Calculated properties

Compound, Space group, System, Theory, Remark, Result, experiment
ordered BeSiP1.5As0.5, "P1, no. 1", "58% unlike-species pairs, P1 ordering", MN15, -, computed electronic band gap 2.57 eV, -
ZrTa2Ti3Sn3, "Amm2, no. 38", using the Hf2ZrTi3Sn3 cell parameters, BEEF-vdW, -, density of states within about 0.2 eV of the Fermi energy 0.891 states/eV per atom, -
Sc2Ag2Cu2CdIn, "P-4m2, no. 115", -, LDA, -, computed electronic band gap 0.00 eV, -
MgV2Se4, "Fd-3m, no. 227", -, r2SCAN, -, atomic volume 22.3 A^3/atom, -
LiSc2BiO6, "R3, no. 146", "75% unlike-species pairs, R3 ordering", PBEsol, -, atomic volume 11.9 A^3/atom, -
AuAg2Sn4, "C2/m, no. 12", (001)-plane biaxial strain: +1.5%, vdW-DF2, -, computed electronic band gap 0.00 eV, -
calcium dihydride (CaH2), "Fm-3m, no. 225", (001)-plane biaxial strain: +1%, r2SCAN, -, atomic volume 13.5 A^3/atom, "unstrained CaH2 (Pnma): volume = 12.23 Å³/atom (293 K, diffraction)"
chalcopyrite cadmium silicon diarsenide, "I-42d, no. 122", under uniaxial strain of -2% in the [001] direction, PET-OMAD-S (machine-learned potential), -, atomic volume 23.6 A^3/atom, -
RaIrPtO6, "P-31m, no. 162", -, GAM, -, E_form -0.86 eV atom⁻¹, -
dizinc pyrophosphate (Zn2P2O7), "P2_1/c, no. 14", -, r2SCAN, -, ε∞ (isotropic average) 2.987; n∞ (orientational average) 1.728, -
TaOBr3, Aem2, -, LDA+U, -, computed minimum vertical band gap 2.207 eV, -
dizirconium silicide (Zr2Si), "I4/mcm, no. 140", under uniaxial strain of -2.4% in the [110] direction, PBEsol, -, atomic volume 18.6 A^3/atom, unstrained Zr2Si (I4/mcm): volume = 19.29 Å³/atom (diffraction)
ordered Ba0.5Sr0.5AgO4, "P1, no. 1", -, HSE06, -, computed electronic band gap 2.12 eV, -
WMo2Se6, P-6m2, -1.5% biaxial strain in the (0001) plane, r2SCAN, -, computed electronic band gap 1.20 eV, -
Eu2CuAu3Ge4, "C222, no. 21", -, PBEsol, -, unit cell dimension a 6.102 Å; lattice constant b 10.37 Å; unit-cell edge length c 6.106 Å; density 10.73 g/cm3; average nearest-neighbor distance 2.646 Å, -
Sn3PtS7Te, "R3m, no. 160", -, PBEsol, without LO-TO splitting, highest Γ-point phonon frequency 333 cm-1, -
Ga2SeTe2, "Imm2, no. 44", under uniaxial strain of +0.75% in the [100] direction, r2SCAN, -, atomic volume 30.3 A^3/atom, -
PbB2O4, Cccm, -, MACE-MPA-0 (machine-learned potential), without LO-TO splitting, highest Γ-point phonon frequency 1065 cm-1, -
Be4CdTe5, "I-4m2, no. 119", -, PBEsol0, -, computed electronic band gap 3.14 eV, -
Co2Pt4AuCu, "P4mm, no. 99", (110)-plane biaxial strain: +3%, EAM (force field), -, "E_strained − E_unstrained 12.39 meV atom⁻¹; average in-plane normal stress (+ tensile, − compressive) 4.502 GPa", -
LaYO2Te, "I4mm, no. 107", (001)-plane biaxial strain: -0.8%, BLYP, -, reciprocal of the direction-averaged inverse hole effective mass 0.503 m0, -
ZrSnSSe3, -, "sheet, +2% uniaxial strain in its plane, at right angles to a shortest lattice vector", PBEsol, -, E_strained − E_unstrained 2.420 meV atom⁻¹; uniaxial stress as force per unit width (positive for tension) 0.954 N/m, -
Fe3Zn, "Fm-3m, no. 225", -, PBEsol, -, density of states within about 0.2 eV of the Fermi energy 1.037 states/eV per atom; average band velocity magnitude at EF 2.039 10⁵ m/s; spin polarization P close to the Fermi level -57.11 %; highest spin moment of any atom 2.306 μB, -
Rh2SiAs, "Pmc2_1, no. 26", -, TM, doubtful: it includes the strain energy of another functional's geometry, E_form -0.72 eV atom⁻¹, -